{"compound": "Sc6As3SeS2", "space_group": "C2/m, #12", "method": "r2SCAN meta-GGA", "lattice parameter along the a axis [Å]": 16.61, "b-axis length [Å]": 3.813, "unit cell dimension c [Å]": 7.631}
{"compound": "L12 Ni3In", "system": "vanadium-on-indium substitution, substitution level 1/8", "method": "r2SCAN meta-GGA", "lattice parameter along the a axis [Å]": 3.675, "average distance from the dopant site to its 12 nearest neighbors [Å]": 2.510, "change in average atomic volume [%]": -1.952}
{"compound": "BaPbHf2O6", "space_group": "Imm2", "method": "HSE06 hybrid DFT", "lattice parameter along the a axis [Å]": 5.851, "b-axis length [Å]": 8.270, "unit cell dimension c [Å]": 5.901, "ρ [g/cm^3]": 9.277, "average nearest-neighbor distance ⟨dNN⟩ [Å]": 2.158, "average nearest-neighbor distance around Hf (CN = 6) [Å]": 2.080}
{"compound": "scandium indium gallium nitride ScInGaN3", "space_group": "P3m1, #156", "system": "cadmium-on-scandium substitution (Cd_Sc) (site 2 of 2), substitution level 1/6", "method": "r2SCAN meta-GGA", "lattice parameter along the a axis [Å]": 3.398, "unit cell dimension c [Å]": 16.60, "average distance from the dopant site to its 4 nearest neighbors [Å]": 2.233, "change in average atomic volume [%]": 0.441}
{"compound": "Cu3Au-type VIr3", "system": "manganese-on-vanadium substitution (Mn_V), substitution level 1/8", "method": "DFT (PBEsol)", "lattice parameter along the a axis [Å]": 3.793, "average distance from the dopant site to its 12 nearest neighbors [Å]": 2.692, "change in average atomic volume [%]": -0.069}
{"compound": "Hf3Pd5", "space_group": "P4/mmm", "method": "r2SCAN meta-GGA", "lattice parameter along the a axis [Å]": 3.424, "unit cell dimension c [Å]": 11.71, "ρ [g/cm^3]": 12.91, "average nearest-neighbor distance ⟨dNN⟩ [Å]": 2.778, "min. internuclear distance [Å]": 2.731}
{"compound": "Pb3Ga3Ge2SbO14", "space_group": "P321, #150", "method": "HSE06 hybrid DFT", "lattice parameter along the a axis [Å]": 8.482, "unit cell dimension c [Å]": 5.130}
{"compound": "α-CdP2", "system": "zinc-on-cadmium substitution (Zn_Cd), substitution level 1/8", "method": "r2SCAN meta-GGA", "lattice parameter along the a axis [Å]": 9.845, "b-axis length [Å]": 5.390, "unit cell dimension c [Å]": 5.180, "average distance from the dopant site to its 4 nearest neighbors [Å]": 2.444, "change in average atomic volume [%]": -2.081}
{"compound": "Y3Co2", "system": "(0001) film, about 12 Å thick", "method": "DFT (PBEsol)", "lattice parameter along the a axis [Å]": 4.578, "average nearest-neighbor distance ⟨dNN⟩ [Å]": 2.744, "thickness between the outermost atoms [Å]": 9.622}
{"compound": "YbBi2O4Cl", "space_group": "P4/mmm", "method": "r2SCAN meta-GGA", "lattice parameter along the a axis [Å]": 3.861, "unit cell dimension c [Å]": 8.898, "expt.": "a = 3.827, c = 8.856 Å"}
{"compound": "Ba2Zn6Sn3 intermetallic", "space_group": "P31m, #157", "method": "DFT (PBEsol)", "lattice parameter along the a axis [Å]": 8.149, "unit cell dimension c [Å]": 4.527}
{"compound": "Hf4Ni3P8", "space_group": "P-4m2", "system": "Se substituting for P (site 3 of 4), 12.5% Se", "method": "r2SCAN meta-GGA", "lattice parameter along the a axis [Å]": 3.578, "unit cell dimension c [Å]": 17.74, "average distance from the dopant site to its 2 nearest neighbors [Å]": 2.342, "change in average atomic volume [%]": 2.450}
{"compound": "Ag2Al", "space_group": "P2/m", "system": "Li substituting for Ag (next to 10 Ag and 2 Al), 1 in 16", "method": "r2SCAN meta-GGA", "lattice parameter along the a axis [Å]": 4.927, "b-axis length [Å]": 2.878, "unit cell dimension c [Å]": 7.129, "average distance from the dopant site to its 12 nearest neighbors [Å]": 2.843, "change in average atomic volume [%]": -0.926}
{"compound": "ZrFe10Si2", "space_group": "C2/m", "method": "DFT (PBEsol)", "lattice parameter along the a axis [Å]": 9.362, "b-axis length [Å]": 8.045, "unit cell dimension c [Å]": 4.618}
{"compound": "lanthanum platinum copper germanide La3Pt2Cu2Ge4", "space_group": "Immm, #71", "method": "r2SCAN meta-GGA", "lattice parameter along the a axis [Å]": 4.279, "b-axis length [Å]": 4.358, "unit cell dimension c [Å]": 24.59}
{"compound": "CrFeIr6", "space_group": "Pmma", "method": "r2SCAN meta-GGA", "remark": "not the ground state", "lattice parameter along the a axis [Å]": 5.393, "b-axis length [Å]": 3.812, "unit cell dimension c [Å]": 10.78, "ρ [g/cm^3]": 18.91, "average nearest-neighbor distance ⟨dNN⟩ [Å]": 2.678, "average nearest-neighbor distance around Cr (CN = 12) [Å]": 2.690}